With Kwant, on bands from HSE06 with spin-orbit coupling, we obtain for AlSiP (space group R3m) (plane: (1 0 1), donors: 5, acceptors: 5, bias: 2, permittivity: 27.4) (remark: for an indirect gap, without phonons, with a chosen permittivity of 27.4) a tunnelling current at a reverse bias of 2 V of -1.07 log₁₀ of A/cm².
Calculations on CdZn4Te5 (space group I-4, tetragonal) (temperature: 300) with Boltzmann equation in r2SCAN yield an average κL at 300 K (BTE, r2SCAN) of 8.20 W/(m·K), a lowest directional κL at 300 K (r2SCAN, phonon BTE) of 7.94 W/(m·K), a r2SCAN Boltzmann-transport lattice thermal conductivity anisotropy (highest/lowest direction) at 300 K of 1.05, a mean relative phonon linewidth at 300 K (BTE, r2SCAN) of 1.08 % and a wave-like tunneling fraction of the lattice thermal conductivity at 300 K from the Boltzmann transport equation with r2SCAN of 1.37 %.
Calculations on Ca2CuSi (space group R3m, rhombohedral) with r²SCAN (remark: the magnetic order is undecided) yield a maximum local moment m_max of 0.02 Bohr magnetons, a μ0M of 0.03 T and a Fermi-level spin polarization magnitude of 1 %.
With vdW-DF-cx, we obtain for Ta3Si2 (space group P4/mbm) a magnetic moment of 0.0 μB per atom.
With r²SCAN, we obtain for the (0001) surface of Ca3SiO5 (space group P63mc) (remark: may be polar) a surface energy of 1.4 J/m^2.
Calculations on SrPdAs (space group P63/mmc) with r²SCAN yield a volume of 24 Å³ per atom.
With HSE, we obtain for Ru2Ge3 (space group Pbcn) a formation energy of -0.5 eV atom⁻¹.
Calculations on BaIn (space group Cmcm, orthorhombic) with r2SCAN+rVV10 yield a formation energy of -0.6 eV atom⁻¹.
With r²SCAN, we obtain for the (112) Fe2Co4GaSi surface (space group P4/mmm, tetragonal) a workfunction of 4.7 eV.
Calculations on TiGeO3 (space group R-3, rhombohedral) with Boltzmann equation in r2SCAN+U+rVV10 yield a coherence fraction κC/κL at 300 K (r2SCAN+U, BTE) of 3.32 %, a mean phonon Γ/ω at 300 K (r2SCAN+U BTE) of 3.27 % and an orientation-averaged phonon thermal conductivity at T = 300 K from r²SCAN+U Boltzmann transport calculations of 11.95 W/(m·K).
With a calculation of effective masses (r2SCAN on HSE06's structure, without spin-orbit coupling), we obtain for In2AlP3 (space group I-4m2, tetragonal) an electron density-of-states effective mass of 0.17 m_0, a hole density-of-states effective mass of 1.02 m_0, a mean hole effective mass mh* of 0.46 m_0, a minimum interband spacing to the next-higher band over near-edge electron states of 0.34 eV, a minimum directional electron effective mass of 0.14 m_0 and a maximum directional electron effective mass of 0.27 m_0.
Calculations on orthorhombic CuS (space group Cmcm) with rev-vdW-DF2 yield a volume of 17 Å³ per atom. Measurements on it find a volume of 16.71 Å³/atom (8 K, diffraction).
Calculations on LTT La2NiO4 with r2SCAN+U yield a volume of 14 Å³ per atom. Experiment gives La2NiO4 (P42/ncm) a volume of 13.51 Å³/atom (diffraction).
With r2SCAN+rVV10, we obtain for protactinium diantimonide (space group P4/nmm, tetragonal) (remark: the magnetic order is undecided) a magnetic moment of 0.0 μB per atom.
Calculations on RbKSbF5 (space group Cmcm) with HSE (remark: without LO-TO splitting) yield a highest-frequency Γ mode without LO–TO splitting of 540 cm⁻¹.
Calculations on YTOS (space group I4/mmm, tetragonal) with r²SCAN yield a mass density of 4.25 g/cm³, an energy relative to competing phases of -35 meV atom⁻¹ and a cohesion energy of 6.62 eV atom⁻¹.